PdCuAu3 (Cm) | EAM (force field) | polycrystalline transverse sound velocity 1.487 km s⁻¹ | Debye temperature ΘD from the average sound velocity 200.7 K
Y₂PdGe(110) slab (P2₁/m, #11), 10.0 Å thick film | MGGAC | DOS within ~0.2 eV of EF 0.692 states/eV per atom
Ba2InPbP (P21/m), (010) surface, 9.5 Å film | BEEF-vdW | ionisation energy 3.42 eV
V3Ag2 (I4/mmm) | HSE06 | calculated energy band gap 0.00 eV
YbAl₃ (Pm3̄m, #221) | PET-OMat-S (machine-learned potential) | E_f -0.40 eV per atom [experiment: formation enthalpy = -130 kJ/mol, or -0.3368 eV/atom (powder, direct calorimetry)]
ZrNb₃N₄ (P6̄m2, #187) | SevenNet-0 (machine-learned potential) | volume per atom 11.2 A^3/atom
AgCl, (001) slab, ≈8-Å-thick layer | PBEsol | length of lattice vector a 3.850 angstrom | average nearest-neighbor distance 2.698 angstrom | thickness t measured between outermost atomic centres 5.591 angstrom
Pd₂TeSe₆(112̄0) slab (P3̄1m, #162), 10.1 Å thick film | HSE12s | ionisation energy 5.43 eV